{"formula": "In2AlP2As(0 1 0) surface", "sg": "Imm2, #44", "case": "12.4 Å thick", "xc": "rev-vdW-DF2", "remark": "doubtful: it includes the strain energy of another functional's geometry", "surface energy [J/m²]": 0.76}
{"formula": "HfZrSiGeO8", "sg": "Pm", "xc": "GGA-PBEsol", "remark": "doubtful", "hole mass (harmonic mean over directions) [m_e]": 3.040}
{"formula": "matlockite-type SrFBr(1 0 0) surface", "sg": "P4/nmm, #129", "case": "4.2 Å thick", "xc": "GGA-PBE", "calculated band gap [eV]": 4.89}
{"formula": "ordered Ga0.5Al0.5As", "sg": "P3m1, #156", "xc": "HSEsol", "calculated band gap [eV]": 1.73}
{"formula": "TaN (tantalum nitride)", "case": "(10-10) surface slab, roughly 8 angstroms thick", "xc": "GGA-PBE", "lattice constant a [Å]": 2.922, "lattice constant b [Å]": 5.232, "mean distance to the nearest neighbour [Å]": 2.095, "height between the outermost atoms [Å]": 5.632}
{"formula": "LaMgSi(1 1 0) surface", "sg": "I41md, #109", "case": "7.7 Å thick", "xc": "LDA", "mean distance to the nearest neighbour [Å]": 2.701, "distance between the film's outermost nuclei [Å]": 5.818, "shortest distance between two atoms [Å]": 2.513}
{"formula": "Mg2SnGeO6", "sg": "R3, #146", "xc": "MACE-MPA-0 (machine-learned potential)", "volume [Å³ per atom]": 10.9}
{"formula": "GeO2 (germanium dioxide)", "case": "(001) surface slab, around 11 angstroms thick, outermost oxygen swapped out for selenium", "xc": "GGA-PBEsol", "calculated smallest direct gap [eV]": 1.291}
{"formula": "HfTiGe2Si2", "sg": "C2", "case": "(100) surface, 6.6 Å film", "xc": "GGA-PBEsol", "work function [eV]": 4.06}
{"formula": "Al3PAs2(1 0 0) surface", "sg": "I-4m2, #119", "case": "8.0 Å thick", "xc": "r²SCAN", "electron affinity [eV]": 4.18}
{"formula": "chalcopyrite AgGaS2", "sg": "I-42d", "xc": "HSE06@PBE", "calculated smallest direct gap [eV]": 2.168, "measured": "band gap 2.68 eV (chalcopyrite)"}
{"formula": "GeTiO3", "sg": "R-3", "case": "sheet, 2 layers", "xc": "rev-vdW-DF2", "mean distance to the nearest neighbour [Å]": 1.933, "height between the outermost atoms [Å]": 10.67, "mean spacing of the layers [Å]": 6.564}
{"formula": "NiMn", "sg": "P4/mmm, #123", "case": "Hg(Ni) center, 1 out of 18", "xc": "GGA-PBEsol", "remark": "doubtful", "substitution energy [eV]": 5.28}
{"formula": "alpha-germanium selenide", "case": "2D sheet, 4L", "xc": "LDA", "calculated smallest direct gap [eV]": 0.801, "measured": "GeSe (Pnma): smallest direct gap 1.52 eV (nanostructure, 4 layers, diffuse reflectance)"}
{"formula": "ordered Sc0.75In0.25N(11-20) surface", "sg": "R-3m, #166", "case": "8.1 Å thick", "xc": "GGA-PBE", "electron affinity [eV]": 3.19}
{"formula": "GaAl2As3", "case": "(100) surface slab, thickness ≈ 8 Å, indexed as {110} in the underlying cubic cell", "xc": "GGA-PBEsol", "ionization energy [eV]": 5.18}